Computed values

According to r²SCAN, NaDyMgSe3 (space group P21/c) has a bulk modulus of 46 GPa.
At the r2SCAN+rVV10 level, cubic OsTeSe (space group P213) shows a formation energy of -0.20 eV per atom.
According to r²SCAN, cubic In2PtPd (space group Fm-3m) has a shear modulus of 32 GPa and a Young's modulus of 89 GPa.
At the r2SCAN+rVV10 level, the (10-10) surface plane of trigonal GeTe3 (space group P-3m1) shows a work function of 4.79 eV.
According to HSE06, orthorhombic Ta2SnO6 (space group Pnma) has a calculated least direct gap of 3.57 eV.
At the r²SCAN level, trigonal ThPt2O6 (space group P-31m) shows a shear modulus of 57 GPa and a Young's modulus of 155 GPa.
At the r²SCAN level, tetragonal Be3Ni (space group I4/mmm) shows a magnetic moment of 0.00 μB per atom.
According to r2SCAN+rVV10, orthorhombic HfGeSe3 (space group Pnma) has a shear modulus of 16 GPa and a Young's modulus of 40 GPa.
According to r2SCAN+rVV10, cubic GaCsF3 (space group Fm-3m) has a shear modulus of 17 GPa and a Young's modulus of 44 GPa.
When BiNa3O4 (P2/c) is measured, the band gap is 2.61 eV (monoclinic, powder). According to G0W0@r2SCAN, monoclinic BiNa3O4 (space group P2/c) (against: water) has a calculated band gap by G0W0 of 3.29 eV.
According to r²SCAN, orthorhombic Al2BeGeO6 (space group Pna21) has a formation energy of -2.81 eV per atom.
At the r²SCAN level, monoclinic Al3Pt6Ge2Si (space group P21) shows a formation energy of -0.67 eV per atom.
At the r2SCAN+rVV10 level, the (105) surface plane of orthorhombic Th2MnN3 (space group Immm) shows a surface energy of 1.72 J/m².
At the DD-r2SCANH with spin-orbit coupling level, trigonal YCa2B2N4Cl (space group P-3m1) shows a calculated band gap of 5.21 eV.
At the r²SCAN level, the (110) surface of BeGaAlO4 (space group Imma) (remark: may be polar) shows a surface energy of 2.21 J/m².
At the r2SCAN+U level, rhombohedral MnFeSnSb2P6O24 (space group R3) (remark: the magnetic order is undecided) shows a largest atomic moment of 4.32 μB, a magnetisation of 0.23 T and a lead of parallel spins over the best other order of -1 meV per magnetic atom.